Crystal	Space group	System	Method	Remark	Result	experiment
Mg3Sb	Pm-3m	-	rSCAN	-	density of states N(E) averaged over approximately E_F ± 0.2 eV 0.382 states/eV per atom	-
TaNa2O3	C2/m	-	rSCAN	doubtful: it includes the strain energy of another functional's geometry	formation energy per atom -2.43 eV atom⁻¹	-
Ni3Pt3Fe2	Cmmm	pressure: 20 GPa	DFT-r2SCAN	-	density of states N(E) averaged over approximately E_F ± 0.2 eV 0.563 states/eV per atom; spin polarization P close to the Fermi level -54.20 %; maximum spin magnetic moment on a single atom 3.308 μ_B	-
zinc-blende AlN	-	+1% [001] uniaxial strain	RPBE	-	volume 10.8 Å³ per atom	unstrained AlN (P63mc): volume 10.43 Å³/atom (diffraction)
ZnPbSeTe	P3m1	-	MACE-MPA-0 (machine-learned potential)	-	volume 34.0 Å³ per atom	-
Sc2O3	R-3c	+1% [0001] uniaxial strain	DFT-HSE06	-	calculated direct gap E_g,dir 6.199 eV	unstrained Sc2O3 (Ia-3): band gap 5.7 eV
NbVO4	Cmmm	-4.5% strain along [100], no Poisson relaxation	DFT-PBEsol	-	mean NN distance 1.932 angstrom; shortest O nearest-neighbour distance 1.908 angstrom; largest O–ligand distance in the first coordination shell 2.008 angstrom	-
alpha-Li3N	-	+3% isotropic strain within the (10-10) plane	PW91	-	calculated direct gap E_g,dir 1.125 eV	-
Nb2AsP	Imm2	+0.5% isotropic strain within the (001) plane	PET-MAD-S 1.6 (machine-learned potential)	-	volume 16.8 Å³ per atom	-
MgHgC2O6	R-3	-	MACE-MPA-0 (machine-learned potential)	-	volume 11.0 Å³ per atom	-
CrMo2VN4	P-6m2	shear strain of +3.6% between the [11-20] and [0001] directions	PET-OMAD-S (machine-learned potential)	-	E_strained − E_unstrained 8.990 meV per atom; τ 8.874 GPa	-
Cd2SSe	P4/mmm	-	DFT-PBEsol	-	min. optical phonon freq. at Γ (imag. as negative) 50.58 cm⁻¹	-
AlCo	R-3m	-	EAM (force field)	doubtful: it relaxed to a cell whose proportions differ from the given one's by over 8%	volume 13.6 Å³ per atom	-
AlAgKF5	Pmmm	shear strain of +3.38% between the [001] and [100] directions	PET-OMAD-S+D3(BJ) (machine-learned potential)	-	E_strained − E_unstrained 0.930 meV per atom; τ 0.620 GPa	-
Al2Ge2O7	C2/c	-	DFT-PBE	-	electron effective mass m* 0.38 m₀	-
SnCO4	Cc	-1% biaxial strain in the (001) plane	HSE06@PBE	-	calculated direct gap E_g,dir 4.325 eV	-
NbTaN2	Pmm2	+3% isotropic strain within the (001) plane	DFT-PBE	-	volume 11.4 Å³ per atom	-
Ni5CuFe2	Pmmm	-	PW91	-	magnetic moment per atom 1.11 μB/atom	-
NiAs-type TiS	-	-1.5% [11-20] uniaxial strain	vdW-DF-C09	-	min. optical phonon freq. at Γ (imag. as negative) 249.3 cm⁻¹	-
Ni2PtTiSi4	Pm	+0.8% isotropic strain within the (001) plane	DFT-PBEsol	-	density of states N(E) averaged over approximately E_F ± 0.2 eV 0.350 states/eV per atom	-
SnMg2SiN4	C2	+2.4% isotropic strain within the (001) plane	DFT-r2SCAN	-	reciprocal of the direction-averaged inverse hole effective mass 4.314 m₀; E_strained − E_unstrained 12.01 meV per atom; mean in-plane stress σ_∥ (positive = tensile) 6.613 GPa	-
VTa3O8	P2/m	-	DFT (LDA)	doubtful: it includes the strain energy of another functional's geometry	formation energy per atom -2.92 eV atom⁻¹	-
BiTaSe4	Cm	+1% biaxial strain in the (100) plane	optB88-vdW	-	density of states N(E) averaged over approximately E_F ± 0.2 eV 0.348 states/eV per atom; E_strained − E_unstrained 1.744 meV per atom; mean in-plane stress σ_∥ (positive = tensile) 0.973 GPa	-
Ni3VSi8	Cmmm	-	PET-OMat-S (machine-learned potential)	-	B_0 134 GPa	-